When orthorhombic CePd2Ga (Pnma, #62) is calculated with r2SCAN, the formation energy is -0.86 eV/atom.
We ran r2SCAN+rVV10 on trigonal Sn3Te2Se (P-3m1, #164) and found that its Vzz(Te) is 2.93 ×10²¹ V/m², its electric field gradient asymmetry η at the tellurium nucleus is 0.00, its Vzz(Se) is -5.23 ×10²¹ V/m² and its electric field gradient asymmetry η at the selenium nucleus is 0.00.
We ran r2SCAN on hexagonal ScAgIn (P-62m, #189) and found that its mean Bader basin volume V_Bader of Sc is 12.6 Å³, its mean Bader basin volume V_Bader of Ag is 24.7 Å³ and its mean Bader basin volume V_Bader of In is 24.5 Å³.
We ran r2SCAN on trigonal Ti3Ni4Al2 (P-3m1, #164) and found that its ρλ figure of merit along the worst transport axis is 18.8 ×10⁻¹⁶ Ω m².
When orthorhombic Ba2Pt2In (Immm, #71) is calculated with r2SCAN, the magnetisation μ0M is 0.034 T and the spin polarization at the Fermi level is -8 %.
We ran r2SCAN on K3ReClF6 (P4/mbm) and found that its magnetisation μ0M is 0.17 T.
We ran r2SCAN on orthorhombic ZrSn (Pnma, #62) and found that its L* is 75, its CIELAB a* is -1, its b* (CIELAB color) is 5 and its CIELAB chroma C* is 5.
When rhombohedral La4Ag3In (R-3m, #166) is calculated with r2SCAN, the reflection dip wavelength λ_dip is 630 nm and the reflectivity at the bottom of the spectral dip is 52 %.
When monoclinic La3Zn2Si4 (C2/m, #12) is calculated with r2SCAN, the g(EF) is 0.34 per eV per atom.
We ran r2SCAN on trigonal CsPa(AsO4)2 (P-3m1, #164) and found that its Bader partial charge averaged over Cs sites is 0.92 e, its Bader partial charge averaged over Pa sites is 3.14 e, its Bader partial charge averaged over As sites is 2.84 e and its Bader partial charge averaged over O sites is -1.22 e.
When tetragonal MnGeON (P4/nmm, #129) is calculated with r2SCAN+rVV10, the imaginary part of the interband dielectric function at 3 eV is 7.6 and the imaginary part of the interband dielectric function at 5 eV is 5.4.
When monoclinic bismuth sulfoiodide (BiSI) (P2_1/m, #11) is calculated with r2SCAN+rVV10, the formation energy is -0.47 eV/atom. Experimentally, BiSI (Pnma) has a formation enthalpy of -121.7 kJ/mol, or -0.4204 eV/atom (powder, 298 K, EMF of concentration cells).
When trigonal AgZnRuF6 (P-31c, #163) is calculated with r2SCAN, the atomic volume is 14.2 Å³ per atom.
We ran r2SCAN on Ti2IrAl (F-43m) and found that its imaginary part of the interband dielectric function at 3 eV is 19 and its imaginary part of the interband dielectric function at 5 eV is 12.
We ran r2SCAN on orthorhombic Na2AuP (Cmcm, #63) and found that its Bader partial charge averaged over Na sites is 0.82 e, its Bader partial charge averaged over Au sites is -0.57 e and its Bader partial charge averaged over P sites is -1.08 e.
We ran r2SCAN on TiV2Fe (Immm) and found that its L* is 83, its CIELAB a* is -1, its b* (CIELAB color) is 3 and its CIELAB chroma C* is 3.
We ran r2SCAN on tetragonal Sr2MgPt3Ga4 (P-4m2, #115) and found that its Drude plasma energy ħΩ_p is 4.59 eV, its root-mean-square Fermi velocity is 5.53 ×10⁵ m/s, its product of electrical resistivity ρ and carrier mean free path λ is 13.3 ×10⁻¹⁶ Ω m², its minimum plasma energy ħω_p is 3.17 eV, its largest principal plasma frequency is 5.16 eV and its ρ0λ along the best axis is 10.5 ×10⁻¹⁶ Ω m².
When monoclinic CsAsH (C2/m, #12) is calculated with r2SCAN+rVV10, the electron DOS mass mde is 1.0 m0, the effective density of states in the conduction band at 300 K is 2.6e+19 cm^-3, the energy difference between the first and second conduction bands is 0.43 eV, the hole effective mass mp* is 0.59 m0, the valence-band density-of-states effective mass is 0.64 m0 and the effective DOS Nv (T = 300 K) is 1.3e+19 cm^-3.
We ran r2SCAN on monoclinic Ni2GaS3 (Cc, #9) and found that its magnetization M is 0.00 μ_B/atom.
When orthorhombic Sr2Ni2GeN (Immm, #71) is calculated with r2SCAN, the incompressibility is 78 GPa.
When rhombohedral NaPuSeS (R3m, #160) is calculated with r2SCAN, the formation energy is -1.87 eV/atom.
When RbAg2Br2Cl (P21/m) is calculated with r2SCAN+rVV10, the Vzz(Rb) is 1.70 ×10²¹ V/m², the electric field gradient asymmetry η at the rubidium nucleus is 0.86, the unsigned quadrupole coupling constant (QCC) of Rb is 5.48 MHz, the highest nuclear quadrupole resonance frequency of rubidium is 3.06 MHz, the Vzz(Ag) is 4.73 ×10²¹ V/m² and the electric field gradient asymmetry η at the silver nucleus is 0.61.
We ran r2SCAN on La8Co2In3 (Pmn21) and found that its Bader partial charge averaged over La sites is 0.89 e, its Bader partial charge averaged over Co sites is -1.20 e and its Bader partial charge averaged over In sites is -1.58 e.
When orthorhombic TiMnAl (Amm2, #38) is calculated with r2SCAN, the Mn–Mn nearest-neighbor distance is 2.38 angstrom, the Al–Al nearest-neighbor distance is 2.46 angstrom, the minimum manganese–aluminum bond distance d_min is 2.47 angstrom, the minimum titanium–manganese bond distance d_min is 2.90 angstrom and the minimum titanium–aluminum bond distance d_min is 2.91 angstrom.